## AuSbSn2 in P-3m1
DFT-PBE results
remark: without LO-TO splitting
highest-frequency Γ mode without LO–TO splitting: 115 1/cm

## HgTe in No. 216, +2.4% uniaxial strain along [001], other dimensions held
DFT-PBEsol results
remark: without LO-TO splitting
highest-frequency Γ mode without LO–TO splitting: 105 1/cm
measured: HgTe (zinc blende, F-43m): highest zone-centre phonon 116 cm⁻¹ (film, 1.5 K, resonant Raman scattering)

## CsInMoS4 in No. 216
DFT-PBEsol results
remark: without LO-TO splitting
highest-frequency Γ mode without LO–TO splitting: 441 1/cm

## MoS2, 2D sheet
MACE-MPA-0 (machine-learned potential) results
remark: without LO-TO splitting
highest-frequency Γ mode without LO–TO splitting: 449 1/cm

## anduoite (RuAs2), +0.5% uniaxial strain along [010]
WC results
remark: without LO-TO splitting
highest-frequency Γ mode without LO–TO splitting: 300 1/cm

## Ba2TiPbO6 in No. 225
WC results
remark: without LO-TO splitting
highest-frequency Γ mode without LO–TO splitting: 740 1/cm

## C in Fd-3m, -1% uniaxial strain along [110]
DFT-r2SCAN results
remark: without LO-TO splitting
highest-frequency Γ mode without LO–TO splitting: 1350 1/cm
measured: unstrained C (diamond, Fd-3m): highest zone-centre phonon 1331 cm⁻¹ (Raman)

## rock-salt PbTe in No. 225, +0.5% uniaxial strain along [001]
PET-MAD-S 1.6 (machine-learned potential) results
remark: without LO-TO splitting
highest-frequency Γ mode without LO–TO splitting: 35 1/cm
measured: unstrained PbTe (Fm-3m): highest zone-centre phonon 31.7 cm⁻¹ (a transverse optical mode, at 300 K)

## Al3InP4 in P-43m
PET-OMAD-S (machine-learned potential) results
remark: without LO-TO splitting
highest-frequency Γ mode without LO–TO splitting: 420 1/cm

## ScInBN3 in No. 156
PET-MAD-S 1.6 (machine-learned potential) results
remark: without LO-TO splitting
highest-frequency Γ mode without LO–TO splitting: 684 1/cm

## Ca2PI in No. 166
DFT-PBE results
remark: without LO-TO splitting
highest-frequency Γ mode without LO–TO splitting: 244 1/cm

## wurtzite SiC, -1.5% uniaxial strain along [0001], other dimensions held
PET-OMAD-S (machine-learned potential) results
remark: without LO-TO splitting
highest-frequency Γ mode without LO–TO splitting: 856 1/cm
measured: unstrained SiC (3-layer polytype, F-43m): highest zone-centre phonon 795 cm⁻¹ (Raman)